First-principles data

r2SCAN, with HSE06's ε∞ gives InCrCl₆ in No. 5 a static dielectric constant of 5.3.
r2SCAN+U+rVV10, with HSE06's ε∞ gives Ca₂TiWO₆ in No. 14 a static dielectric constant of 30.3.
r2SCAN+U, with HSE06's ε∞ predicts that Cu₃TiO₄ in No. 10 has a static dielectric constant of 23.1.
r2SCAN, with HSE06's ε∞ gives Gd₃GaS₆ in No. 36 a static dielectric constant of 12.9.
r2SCAN, with HSE06's ε∞ predicts that Ti2Si2O7 in C2/m has a static dielectric constant of 9.2.
r2SCAN0 predicts that CaLu₂O₄ in No. 62 has a static dielectric constant of 26.4.
r2SCANh predicts that zincblende CdS has a static dielectric constant of 8.7. Measurements on CdS (P63mc) find a static permittivity of 9.02 (300 K, for shear acoustic mode).
r2SCAN, with PBEsol+U's ε∞ gives MgInCrS₄ in No. 74 a static dielectric constant of 11.6.
r2SCAN+rVV10 predicts that ordered Cd₀.₂₅Zn₀.₇₅Se in No. 215 has a static dielectric constant of 9.6.
r2SCAN+U, with HSE06's ε∞ gives HfV₂O₆ in No. 12 a static dielectric constant of 15.4.
r2SCANh predicts that LiNbO3-type MgGeO₃ has a static dielectric constant of 12.5. Measurements on MgGeO3 (Pbca) find a static permittivity of 6.8 (polycrystal, microwave dielectric measurement).
r2SCAN predicts that alpha-La(IO₃)₃ has a static dielectric constant of 12.2.
HSEsol gives ordered AgAlTe₁.₅Se₀.₅ in No. 5 a static dielectric constant of 8.9.
r2SCANh predicts that rutile SnO₂ in No. 136 has a static dielectric constant of 10.7. In experiments on SnO2 (P42/mnm), the static permittivity is 9 (ceramic).
r2SCANh gives wurtzstannite Cu₂ZnGeS₄ a static dielectric constant of 8.8.
r2SCANh gives zircon-type DyAsO₄ a static dielectric constant of 8.9.